compound & space group & method & atomic volume [Å3/atom] & expt. \\
\hline
LaNiAl4 & Pmma & r2SCAN & 18.3 & - \\
Cu$_{8}$V$_{7}$WO$_{32}$ & P1 & r²SCAN+U+rVV10 & 10.8 & - \\
rhombohedral K₃GdBr₃Cl₃ & No. 146 & r²SCAN+rVV10 & 34.5 & - \\
BiInS$_{3}$ & Pnma & HSE06+D3 & 22.8 & - \\
CeZr$_{3}$O$_{8}$ & I$\bar{4}$2m & r2SCAN & 11.9 & - \\
α-silver gallate & - & r2SCAN & 12.0 & AgGaO2 (Pna21): volume = 13.59 Å³/atom (293 K, diffraction) \\
stannite Cu$_{2}$CdSiTe$_{4}$ & I$\bar{4}$2m & r²SCAN+rVV10 & 27.6 & - \\
Y$_{12}$Co$_{5}$Hg & Immm & r2SCAN & 24.6 & - \\